Formula  Space group  Case  Method  Remark  Result  lab value
Si-doped InP (1.2×10¹⁵ cm⁻³) under +0.52% strain  -  -  VASP (PBEsol)  the next with an even envelope  energy difference between the ground state and the next level 22.4 meV  -
Th3Rh2B2C3  No. 139  (001) surface  r²SCAN  -  surface energy γ 1.25 J m-2  -
CsSb2Se4  P-1  -  an optimally tuned hybrid with spin-orbit coupling  -  calculated VBM–CBM gap 1.75 eV  -
YSn2  No. 63  -  PBE  -  formation energy -0.61 eV/atom  formation enthalpy = -194.5 kJ/mol (direct isoperibol calorimetry)
ThRhSi3  No. 107  (100) surface  r²SCAN  -  r²SCAN barrier height Eb for dissociative chemisorption of gaseous H2 0.13 eV; Ea(H2* dissociation, r2SCAN) 0.32 eV; r2SCAN saddle-point energy for H2 dissociation 0.13 eV; ΔE_ads of undissociated H2 at the r²SCAN level -0.19 eV; DFT-r2SCAN energy of side-by-side H2 dissociation products -0.19 eV  -
BaAg5  No. 191  -  PBE  -  calculated VBM–CBM gap 0.00 eV  -
BaAs4O7  No. 191  -  optB86b-vdW  -  net magnetization 0.00 μB per atom  -
IrTe2  No. 2  -  r²SCAN  -  net magnetization 0.00 μB per atom  -
surface with H–Si(O)(O)–O–Si–Br dimers subjected to +0.5% strain  -  -  Quantum ESPRESSO (PBE, equivalent core)  -  ΔBE(O 1s) -0.13 eV; 2p core-level shift (CLS) of the right-hand silicon atom 1.63 eV  -
GaSb doped to 10^20.2 cm⁻³ with zinc, grown at 700 °C in 10^−3 bar of hydrogen with the anion chemical potential a fraction 0.6 of the way from the anion-poor to the anion-rich limit, and subsequently annealed at 350 °C  -  -  VASP (PBEsol with hybrid band edges)  in holes, at the solubility limit  log10 of the doping limit in cm⁻³ 20.36  -
SrIrGa  No. 129  -  r²SCAN  -  formation energy -0.53 eV/atom  -
GaAs with 25% AlAs, doped with 10^18.65 cm⁻³ Be, grown at 400 °C with anion share 1 and 10^−1 bar of hydrogen, annealed at 400 °C  -  -  VASP (PBEsol with hybrid band edges)  -  log10 of the hole concentration in cm⁻³ 18.58; acceptor ionization energy 0.0324 eV; common logarithm of the compensating charge per cubic centimetre 17.57; μ − μ_sat 0.157 eV  -
CsPd2TlGe2  No. 99  -  r2SCAN+rVV10  -  formation energy -0.34 eV/atom  -
OsAl  No. 129  (001) surface  PBE  -  workfunction 2.78 eV  -
anti-CdCl2-type Cs2O  -  gap: HSE06, wavelength: 589, thickness: 500  PBE with spin-orbit coupling, by independent particles and with the shift to HSE06's gap, at 589 nm  -  refractive index at 589 nm including spin-orbit coupling (for photon energies below the direct gap) 2.20; refractive-index anisotropy Δn at 589 nm (when below the direct energy gap, including spin-orbit effects) 0.009  -
LuIr2Ge2  No. 139  (001) surface, another cut  r2SCAN+rVV10  -  surface energy γ 1.47 J m-2  -